{"formula": "MnThI6", "sg": "R-3, no. 148", "xc": "r2SCAN+U+rVV10", "formation enthalpy [eV/atom]": -1.1}
{"formula": "Cr2O3", "sg": "R-3c", "measured": "formation enthalpy = -1139.7 kJ/mol (298 K)", "xc": "HSE06 hybrid DFT", "formation enthalpy [eV/atom]": -2.4}
{"formula": "Ca2AuBi", "sg": "P4/mmm, no. 123", "xc": "DFT (PBE)", "formation enthalpy [eV/atom]": -0.8}
{"formula": "LiAlSiSe4", "sg": "I-4, no. 82", "xc": "r2SCAN+rVV10", "formation enthalpy [eV/atom]": -0.9}
{"formula": "Tl4ICl3", "sg": "R3m, no. 160", "xc": "r2SCAN+rVV10", "formation enthalpy [eV/atom]": -1.0}
{"formula": "K2AgI", "sg": "R-3m, no. 166", "xc": "r2SCAN+rVV10", "formation enthalpy [eV/atom]": -0.7}
{"formula": "manganous oxide", "sg": "P-6m2, no. 187", "measured": "MnO (Fm-3m): formation enthalpy = -385.2 kJ/mol (powder, tabulated thermochemical value)", "xc": "r2SCAN+U", "formation enthalpy [eV/atom]": -1.9}
{"formula": "La2MgBi2I2", "sg": "R-3m", "xc": "r2SCAN+rVV10", "formation enthalpy [eV/atom]": -1.2}